{"formula": "trigonal ordered Sn0.2Si0.8C", "sg": "P3m1", "xc": "HSE06 hybrid DFT", "theoretical band gap [eV]": 1.6}
{"formula": "tetragonal TaTiBa2O6", "sg": "P4/mmm", "case": "(100)-plane biaxial strain: -2%", "xc": "DFT (PBEsol)", "theoretical band gap [eV]": 0.0}
{"formula": "orthorhombic TiTaN2", "sg": "Imm2", "xc": "vdW-DF-cx", "formation energy [eV/atom]": -1.5}
{"formula": "trigonal ZnCd5S6", "sg": "P3m1", "case": "(0001)-plane biaxial strain: +1%", "xc": "HSE06 hybrid DFT", "theoretical smallest direct gap [eV]": 2.366}
{"formula": "trigonal Al2MgCGe", "sg": "P3m1", "case": "ε_[0001] = +1.2%, uniaxial", "xc": "DFT-LDA", "volume [Å³/atom]": 15}
{"formula": "cubic Mg3BIn", "sg": "Pm-3m", "xc": "DFT (PBE)", "density [g/cm³]": 3.285, "mean distance to the nearest neighbour [Å]": 2.516, "lattice constant a [Å]": 4.647, "mean distance from the Mg site to its 2 nearest neighbours [Å]": 2.324}
{"formula": "trigonal GeSi2C3", "sg": "P3m1", "xc": "DFT-LDA", "density of states within about 0.2 eV of the Fermi level [states/eV per atom]": 0.234}
{"formula": "WSnS4", "sg": "P-6m2", "case": "-1.2% biaxial strain in the (0001) plane", "xc": "PBE+D3(BJ)", "volume [Å³/atom]": 19}
{"formula": "W3MoS8", "sg": "Imm2", "case": "+2.25% biaxial strain in the (010) plane", "xc": "GFN1-xTB (tight binding)", "theoretical band gap [eV]": 1.0, "experimental value": "Mo0.25W0.75S2 (alloy, P63/mmc): band gap = 2.27 eV (1 layer, 300 K, scanning tunnelling spectroscopy)"}
{"formula": "monoclinic W3S5Se", "sg": "Cm", "case": "(001)-plane biaxial strain: +3%", "xc": "PBE+D3(BJ)", "longest distance from S to its first shell of neighbours [Å]": 2.434, "strain normal to the (001) plane [%]": -1.529}
{"formula": "cubic perovskite SnPbO3", "case": "external pressure of 6 GPa", "xc": "MS2", "electron effective mass [m_e]": 0.27}
{"formula": "B13N2", "sg": "R-3m", "xc": "WC", "density of states within about 0.4 eV of the Fermi level [states/eV per atom]": 0.181}
{"formula": "PtNi3Al4", "sg": "Cmmm", "xc": "MACE-MPA-0 (machine-learned potential)", "volume [Å³/atom]": 13}
{"formula": "monoclinic AlGaO3", "sg": "Cm", "case": "uniaxially strained by +1.6% along [001], zero transverse strain", "xc": "r2SCAN meta-GGA", "theoretical smallest direct gap [eV]": 3.967, "experimental value": "AlGaO3 (alloy, R-3c): band gap = 6.45 eV (film, XPS energy-loss onset)"}
{"formula": "orthorhombic NiIrSi2", "sg": "Pmn21", "xc": "SevenNet-0 (machine-learned potential)", "remark": "doubtful: it relaxed to a cell whose proportions differ from the given one's by over 8%", "lowest optical phonon at the zone centre (negative if imaginary) [cm⁻¹]": 75.18}
{"formula": "monoclinic ordered SnGe1.5Si0.5N4", "sg": "C2", "xc": "MACE-MPA-0+D3(BJ) (machine-learned potential)", "shear modulus (Hill average) [GPa]": 71.49, "Young's modulus (Hill average) [GPa]": 189.0, "Poisson's ratio (Hill average)": 0.322, "Vickers hardness (empirical estimate) [GPa]": 10.79, "longitudinal speed of sound in a polycrystal [km/s]": 6.899, "transverse speed of sound in a polycrystal [km/s]": 3.536}